{"compound": "V4O7", "space_group": "P-1", "method": "rVV10", "magnetic moment [μB/atom]": 0.55}
{"compound": "rutile nickelous fluoride", "space_group": "P4₂/mnm, No. 136", "method": "BLYP", "remark": "in its own antiferromagnetic order", "magnetic moment [μB/atom]": 0.00}
{"compound": "Heusler MnRu₂Si", "method": "vdW-DF-cx", "remark": "in its own antiferromagnetic order", "magnetic moment [μB/atom]": 0.00}
{"compound": "Cu₃Ba₂O₄Cl₂", "space_group": "I4/mmm, No. 139", "method": "r2SCAN+U", "magnetic moment [μB/atom]": 0.09}
{"compound": "columbite nickel(II) niobate", "method": "r2SCAN", "magnetic moment [μB/atom]": 0.22}
{"compound": "half-Heusler SnCoTi", "method": "PBE+D3", "magnetic moment [μB/atom]": 0.26, "measured": "saturation moment per atom 0.119 μB (C1_b half-Heusler)"}
{"compound": "fayalite (iron(II) orthosilicate)", "method": "r2SCAN+U", "remark": "in its own antiferromagnetic order", "magnetic moment [μB/atom]": 0.00}
{"compound": "L12 Pt₃Cr", "space_group": "Pm-3m, No. 221", "method": "HSEsol", "remark": "in its own antiferromagnetic order", "magnetic moment [μB/atom]": 0.00, "measured": "saturation moment per atom 0.545 μB (Cu3Au type, 0 K, ordered state)"}
{"compound": "C15 Co₂Hf", "space_group": "Fd-3m, No. 227", "method": "LAK", "magnetic moment [μB/atom]": 0.74}
{"compound": "barium manganese tetrafluoride", "space_group": "Cmc2₁, No. 36", "method": "RPBE", "remark": "in its own antiferromagnetic order", "magnetic moment [μB/atom]": 0.00}
{"compound": "EuWO4", "space_group": "I41/a", "method": "r2SCAN0", "magnetic moment [μB/atom]": 1.17}
{"compound": "Nb3Br8", "space_group": "R-3m", "method": "RPBE", "remark": "it relaxed far from the starting structure; in its own antiferromagnetic order", "magnetic moment [μB/atom]": 0.00}
{"compound": "Heusler Ni2HfAl", "space_group": "Fm-3m", "method": "vdW-DF3-opt2", "magnetic moment [μB/atom]": 0.00}
{"compound": "rock-salt chromium(III) nitride", "space_group": "Fm-3m, No. 225", "method": "HSE06+D3", "remark": "in its own antiferromagnetic order", "magnetic moment [μB/atom]": 0.00}
{"compound": "C15 NbCr2", "space_group": "Fd-3m", "method": "HSEsol", "magnetic moment [μB/atom]": 0.05}
{"compound": "Sn₂Co₃S₂", "space_group": "R-3m, No. 166", "method": "LDA", "magnetic moment [μB/atom]": 0.11, "measured": "saturation moment per atom 0.1286 μB (single crystal, 2 K, SQUID magnetometry)"}